Compound; Space group; System; Theory; Remark; Result; lab value
lithium strontium silver oxide LiSr2AgO4; P4/mmm; -; SG4; doubtful; mh* (harmonic average over directions) 0.966 m_0; -
Mg3Be4Se2Te5; R3m; -; AM05; -; mh* (harmonic average over directions) 0.464 m_0; -
elpasolite LuNaCs2Br6; Fm-3m; -; WC; doubtful; mh* (harmonic average over directions) 1.429 m_0; -
cesium tantalum niobium oxide Cs2TaNbO6; R3m; -; TASK; doubtful; mh* (harmonic average over directions) 2.566 m_0; -
AlLaSeS; Pm; -; TASK; -; mh* (harmonic average over directions) 0.342 m_0; -
Cs2Ca2AsBi; P4mm; -; PBEsol; doubtful: two programs disagree under PBEsol; mh* (harmonic average over directions) 1.241 m_0; -
ThTeF2; Pmmn; -; r²SCAN; doubtful; mh* (harmonic average over directions) 0.463 m_0; -
yttrium silver sulfide YAgS2; P-42_1m; -; LDA; -; mh* (harmonic average over directions) 0.612 m_0; -
Hg3PbSe4; P-43m; -; HSE06; -; "mh* (harmonic average over directions) 1.333 m_0; HgSe–PbSe mixing energy (F-43m endmembers as reference) 28.83 meV/atom"; -
HgGeF6; R-3; -; r2SCAN+rVV10; -; mh* (harmonic average over directions) 3.186 m_0; -
hafnium platinum silicide HfPtSi; F-43m; -; LDA; -; mh* (harmonic average over directions) 0.480 m_0; -
Ag2SbAlSe4; I-4; -; r2SCAN+D3(BJ)-ATM; -; mh* (harmonic average over directions) 0.585 m_0; -
NaAuBaTeSe; P2; -; r²SCAN; doubtful; mh* (harmonic average over directions) 0.736 m_0; -
ordered Li3As0.5P0.5; P-3m1; m/n superlattice, m = 2, n = 2; PBEsol; -; "mh* (harmonic average over directions) 0.532 m_0; modulus of rigidity (Hill average) 33.43 GPa; VRH-averaged elastic modulus E 77.95 GPa; Hill-averaged Poisson ratio 0.166; polycrystalline longitudinal sound velocity 6.397 km s⁻¹; S-wave velocity of the polycrystalline material 4.048 km s⁻¹"; -
NbTaAu2Ag4Se3S5; Pm; -; PBEsol; -; "mh* (harmonic average over directions) 0.582 m_0; modulus of rigidity (Hill average) 15.41 GPa; VRH-averaged elastic modulus E 39.74 GPa; highest Γ-point phonon frequency of the simulation cell 384.0 1/cm; Ag4Au2TaNbS8–Ag4Au2TaNbSe8 mixing energy (P-4m2 endmembers as reference) -3.881 meV/atom; Hill-averaged Poisson ratio 0.289"; -
thallium indium fluoride TlInF2; Imma; -; vdW-DF-cx; -; "mh* (harmonic average over directions) 1.272 m_0; highest Γ-point phonon frequency of the simulation cell 249.1 1/cm"; -
HfSiC2; Cm; -; r2SCAN-L; doubtful; mh* (harmonic average over directions) 1.401 m_0; -
GaCuTeS; Cc; -; HSE12s; -; "mh* (harmonic average over directions) 0.337 m_0; modulus of rigidity (Hill average) 31.24 GPa; VRH-averaged elastic modulus E 80.17 GPa; highest Γ-point phonon frequency of the simulation cell 334.7 1/cm; CuGaS2–CuGaTe2 mixing energy (I-42d endmembers as reference) 40.48 meV/atom; Hill-averaged Poisson ratio 0.283"; -
Be4SeO3; P-43m; -; PBEsol; doubtful; mh* (harmonic average over directions) 0.741 m_0; -
barium lead fluoride Ba2PbF6; Immm; -; LDA (VWN); -; mh* (harmonic average over directions) 3.160 m_0; -
scandium aluminum nitride Sc2AlN3; P2_1/m; -; r²SCAN; -; "mh* (harmonic average over directions) 0.432 m_0; modulus of rigidity (Hill average) 157.7 GPa; VRH-averaged elastic modulus E 383.3 GPa; Hill-averaged Poisson ratio 0.215; polycrystalline longitudinal sound velocity 10.15 km s⁻¹"; -
hafnium tin platinum sulfide HfSn2PtS8; C2/m; -; r²SCAN; -; mh* (harmonic average over directions) 0.968 m_0; -
ZnP2; Pna21; -; vdW-DF-C09; -; mh* (harmonic average over directions) 0.390 m_0; ZnP2 (P21/c): hole mass 4.27 m_e (along a, exciton reflectivity and transmission spectra)
Na4H4TeS3; Cm; -; r2SCAN+D3(BJ); -; mh* (harmonic average over directions) 0.972 m_0; -
Cd5ZnS4Te2; P1; -; r²SCAN; doubtful; mh* (harmonic average over directions) 0.305 m_0; -
kesterite ZnAg2SiSe4; -; -; HSE06; doubtful; mh* (harmonic average over directions) 0.831 m_0; -
lithium magnesium phosphide LiMgP; R-3m; -; PBEsol; -; "mh* (harmonic average over directions) 0.420 m_0; modulus of rigidity (Hill average) 38.86 GPa; VRH-averaged elastic modulus E 93.12 GPa; elastic constant C11 110.5 GPa; elastic constant C12 30.68 GPa"; -
Ag6As2O6SeS; R3; -; r2SCAN+D3(BJ); -; mh* (harmonic average over directions) 0.775 m_0; -
ordered GaTe0.125Se0.875; P3m1; -; r2SCAN+D3(BJ); -; mh* (harmonic average over directions) 0.284 m_0; -
rubidium scandium gallium bromide Rb2ScGaBr6; R-3; -; HSE06; doubtful; mh* (harmonic average over directions) 0.904 m_0; -
chromium cadmium indium fluoride CrCdInF6; P312; -; HSE06; -; "mh* (harmonic average over directions) 2.325 m_0; modulus of rigidity (Hill average) 9.75 GPa; VRH-averaged elastic modulus E 26.49 GPa; elastic constant C11 66.77 GPa; elastic constant C12 44.88 GPa; elastic constant C13 18.76 GPa"; -
NbLaSrBaO6; Cm; -; PBEsol; doubtful; mh* (harmonic average over directions) 3.143 m_0; -